First-principles data

At the r²SCAN level, trigonal W2AlCsO8 (P-3m1) shows a G of 26 GPa and a Young modulus of 62 GPa.
At the r²SCAN level, the (001) tetragonal Ga2Hg5Se8 surface (I-4m2) (remark: may be polar) shows a surface energy per unit area of 0.79 J/m2.
According to HSE06+D3, orthorhombic GaAgS2 has a formation enthalpy of -0.62 eV atom⁻¹. In experiments on GaAgS2 (I-42d), the formation enthalpy is -302.8 kJ/mol, or -0.7846 eV/atom (298 K, EMF).
According to HSE06, rhombohedral In14Mg9GeS32 (R3m) has a calculated band gap Eg of 0.97 eV.
According to r²SCAN+rVV10, tetragonal Ca5Sr2Rb2 (P4/nmm) has an average volume per atom of 57.1 Å³ per atom.
At the r²SCAN level, orthorhombic Sr2SiO4 (Pnma) shows a calculated density of 3.96 g cm⁻³, an energy relative to competing phases of 52 meV atom⁻¹ and a cohesive energy (E_coh) of 6.03 eV atom⁻¹. As measured, it has a density of 4.5 g/cm³ (orthorhombic, 298 K).
According to r²SCAN, rhombohedral Nb3Bi2BaTlO12 (R32) has an average volume per atom of 17.6 Å³ per atom.
According to r²SCAN, tetragonal TaMg3N4 (I4/mmm) has a G of 120 GPa and a Young modulus of 295 GPa.
At the r²SCAN level, the (001) tetragonal Au2CuTi3 surface (P4/nmm) shows a surface energy per unit area of 1.45 J/m2.
According to r²SCAN, a neutral Ca-site vacancy in rhombohedral Sn6HgCa21Te28 (R-3) (Ca-rich) has a formation energy E_f of 4.58 eV.
According to HSEsol, monoclinic ordered Mg0.75Cd0.25CuP (Pm) has a total magnetic moment per atom of 0.00 μB/atom.
At the HSE06 level, orthorhombic Pt2NiP6 (Pbca) shows a calculated minimum vertical gap between the valence and conduction bands of 0.88 eV and a calculated Eg (with SOC) of 0.39 eV.
At the r²SCAN level, tetragonal Ga2Ni5Fe (P4/mmm) shows an average volume per atom of 11.3 Å³ per atom.
At the r²SCAN+rVV10 level, tetragonal NiFeZr2Sb2 (I-42d) shows a calculated density of 8.02 g cm⁻³, an energy relative to competing phases of -41 meV atom⁻¹ and a cohesive energy (E_coh) of 5.26 eV atom⁻¹.
At the r²SCAN+U level, orthorhombic Mo3AgKO10 (Pnma) shows a formation enthalpy of -1.81 eV atom⁻¹.
At the HSE06 level, perovskite SnCdO3 shows a calculated minimum vertical gap between the valence and conduction bands of 2.57 eV. Experiment gives SnCdO3 (Pnma) a band gap of 3.0 eV (powder).
At the r²SCAN level, MgHfNb7C6As4 (Pm) shows an incompressibility of 142 GPa.
At the r²SCAN+D4 level, tetragonal Hg3Ra5Sb (I4/mmm) shows a formation enthalpy of -0.61 eV atom⁻¹.
At the r²SCAN level, orthorhombic MoInSr2O5N (Cmc21) shows an average volume per atom of 16.6 Å³ per atom.
At the r²SCAN level, tetragonal NbScSi2O8 (I-4m2) shows a hole self-trapping energy of 0.30 eV and a hole polaron level depth (ε_pol − E_VBM) of 1.05 eV.
At the r²SCAN level, triclinic Zr3Hf4BiO16 (P1) shows a formation enthalpy of -3.40 eV atom⁻¹.
According to r²SCAN, the (111) tetragonal AlOs4Ti2Sb surface (P4/mmm) has a workfunction of 4.17 eV.
At the r²SCAN level, Lu2Zn6Th2O6S7 (P3m1) shows a formation enthalpy of -2.29 eV atom⁻¹.
According to r²SCAN, monoclinic CuBaGe (C2/m) has a calculated density of 5.70 g cm⁻³, a cohesive energy (E_coh) of 3.72 eV atom⁻¹ and a DOS(EF) of 0.56 per eV per atom.
At the r²SCAN+rVV10 level, trigonal NaBa4C12H8 (P3m1) shows a calculated density of 3.60 g cm⁻³, a cohesive energy (E_coh) of 5.15 eV atom⁻¹ and a DOS(EF) of 0.086 per eV per atom.
According to r²SCAN, tetragonal Al4BaNa2Si4 (I4/mmm) has a total magnetic moment per atom of 0.00 μB/atom.
At the r²SCAN level, monoclinic Au17Ag9Gd (Cm) shows an average volume per atom of 17.8 Å³ per atom.
According to r²SCAN+U+rVV10, monoclinic Cu9O10 (P21/c) has a total magnetic moment per atom of 0.00 μB/atom.
At the HSEsol level, rhombohedral GaMg13Te7Se7 (R3) shows a calculated band gap Eg of 1.08 eV.
At the r²SCAN level, the (113) orthorhombic NiFe3 surface (Cmmm) shows a surface energy per unit area of 2.51 J/m2.
According to r²SCAN, the (10-14) rhombohedral ThScN2 surface (R-3m) has a workfunction of 1.91 eV.
At the r²SCAN+U level, La2Zn2O5 (Pnma) shows a total magnetic moment per atom of 0.00 μB/atom.